Calculated properties

Within PET-OMat-S+D3(BJ) (machine-learned potential), ordered GaSe₀.₇₅S₀.₂₅ (R3m, rhombohedral) is found to have a formation energy of -0.59 eV per atom.

Within PBE+U, RbKVO₃ (Cmcm, orthorhombic) is found to have a formation energy of -2.23 eV per atom.

Within PBE, orthorhombic potassium niobate (under +4.5% shear between [001] and [010]) (remark: without LO-TO splitting) is found to have a highest zone-center phonon of 633 cm⁻¹. When unstrained KNbO3 (orthorhombic perovskite, Amm2) is measured, the highest zone-centre phonon is 600 cm⁻¹ (ceramic, 300 K, Raman).

Within PBEsol, wurtzite InP (P63mc) is found to have a shear modulus (Hill average) of 31.93 GPa, a Young's modulus (Hill average) of 82.61 GPa, an elastic constant C11 of 113.0 GPa, an elastic constant C12 of 49.08 GPa and an elastic constant C13 of 36.52 GPa. In experiments on InP (F-43m), the shear modulus is 34 GPa and the Young's modulus is 89 GPa.

Within PET-OMat-S (machine-learned potential), Mg₃Zn₃S₅Se (P3m1, trigonal) is found to have a formation energy of -1.09 eV per atom.

Within PBE0, Y₂Si₃N₄O₃ melilite is found to have a calculated smallest direct gap of 5.498 eV.

NaGaTe₂ (I4/mcm, tetragonal) was studied in r²SCAN (remark: without LO-TO splitting), where its highest zone-center phonon equals 234 cm⁻¹.

Within PBE, BaSrHfNbO₆ (F4̄3m, cubic) is found to have a density of states within about 0.2 eV of the Fermi level of 0.221 states/eV per atom.

Within r²SCAN+rVV10, LaYGa₂O₆ (I4̄2m, tetragonal) is found to have a formation energy of -3.01 eV per atom.

ordered In₀.₅Ga₀.₅S (R3m, rhombohedral) was studied in PBE+D3, where its electron effective mass equals 0.16 electron masses.

PtPdGeSi (Cm, monoclinic) was studied in PBE (remark: doubtful: it includes the strain energy of another functional's geometry), where its formation energy equals -0.50 eV per atom.

Within SevenNet-0 (machine-learned potential), α-cesium chloride (Pm3̄m, cubic) ((111) in-plane biaxial strain of -1%) is found to have a volume of 37.0 Å³ per atom. Experiment gives unstrained CsCl (Pm-3m) a volume of 34.84 Å³/atom (diffraction).